Computed values

## Ru5NiSi6 (space group C2/m), +1% uniaxial strain along [010]
PBEsol+DMFT results
calculated band-gap energy: 0.00 eV

## HfTiP (space group P-62m), +0.5% uniaxial strain along [11-20]
PBEsol results
mean atomic volume: 15.7 Å³/atom

## C7H5Br2NO2 (space group P-1), -3% uniaxial strain along [001], other dimensions held
r2SCAN+rVV10 results
remark: doubtful
effective mass of electrons: 4.80 m₀

## LuZn2SbO6 (space group R3)
optB88-vdW results
mean atomic volume: 12.1 Å³/atom

## C6HF5O (space group Cc), -1% uniaxial strain along [100]
r2SCAN+D3(BJ) results
lattice parameter a: 20.94 Å
lattice parameter b: 5.662 Å
c: 16.20 Å
mass density: 2.134 g cm⁻³
mean nearest-neighbour distance: 1.280 Å
smallest first-neighbour distance of oxygen: 0.968 Å

## V2Si2O7 (space group Fd-3m)
rSCAN results
formation energy: -2.82 eV atom⁻¹

## GdAgOSe (space group P4/nmm), on the lattice of LaAgOSe
PBEsol results
calculated band-gap energy: 0.76 eV

## half-Heusler ErNiSb (space group F-43m)
PET-OMat-S (machine-learned potential) results
mean atomic volume: 20.9 Å³/atom
expt.: volume = 20.55 Å³/atom (diffraction)

## IrTl2BiO8 (space group Cmmm)
SCAN+rVV10 results
mean atomic volume: 13.5 Å³/atom

## Zr2N2O (space group C2/m), +1% biaxial strain in the (100) plane
r2SCAN results
elastic strain energy: 2.652 meV/atom
mean in-plane stress σ∥ (positive = tensile): 3.485 GPa

## Pd2Pt7AuAg (space group Cm), +0.5% biaxial strain in the (010) plane
r2SCAN results
maximum first-shell bond length around platinum: 2.982 Å
perpendicular strain ε⊥ along the (010) normal: -0.784 %

## PbCaZnS3 (space group Cmcm)
HSE06 results
calculated direct gap Eg,dir: 2.926 eV

## Nb2VNi (space group Ama2), -0.8% uniaxial strain along [010]
PBEsol results
calculated band-gap energy: 0.00 eV

## CaAg (space group Pm-3m)
SevenNet-0 (machine-learned potential) results
polycrystalline shear modulus in the Voigt-Reuss-Hill approximation: 15.52 GPa
Young's modulus (Voigt–Reuss–Hill average): 41.10 GPa
elastic constant C11: 55.97 GPa
elastic constant C12: 30.46 GPa
elastic constant C44: 17.70 GPa
Poisson's ratio (Voigt–Reuss–Hill average): 0.324

## Li2PbGeSe4 (space group I-42m)
PBEsol results
remark: without LO-TO splitting
highest optical phonon frequency at Γ: 370 cm-1

## thionyl dichloride (SOCl2) (space group P21/c), at 4 GPa
rev-vdW-DF2 results
remark: doubtful
hole eff. mass (directional harmonic avg.): 2.642 m₀